With LDA, we obtain for cubic magnesium arsenide (Pn-3m, no. 224) a volume per atom of 23.1 Å^3/atom. Experiment gives it a volume of 22.70 Å³/atom (diffraction).
Calculations on tetragonal Cd2SSe (P-4m2, no. 115) (ε_biax = -3.6% in the (001) plane) with GGA-PBE yield a volume per atom of 27.0 Å^3/atom.
With MACE-MPA-0 (machine-learned potential), we obtain for tetragonal Pb2ZnS3 (I4/mmm, no. 139) a volume per atom of 26.3 Å^3/atom.
Calculations on NiPt (P3m1) with GGA-PBE yield a volume per atom of 13.6 Å^3/atom.
Calculations on rhombohedral K4Cl3Br (R-3m, no. 166) (ε_biax = +3% in the (0001) plane) with r²SCAN yield a volume per atom of 33.2 Å^3/atom.
With GFN1-xTB (tight binding), we obtain for monoclinic SiGe (P2_1/m, no. 11) (ε_biax = +1% in the (001) plane) a volume per atom of 23.4 Å^3/atom.
With GGA-PBEsol, we obtain for monoclinic RuNi3Ge4 (Pm, no. 6) ([001] axis strained uniaxially by +3.6%) a volume per atom of 13.7 Å^3/atom.
With GGA-PBE, we obtain for orthorhombic PdNi3Si8 (Cmmm, no. 65) a volume per atom of 14.2 Å^3/atom.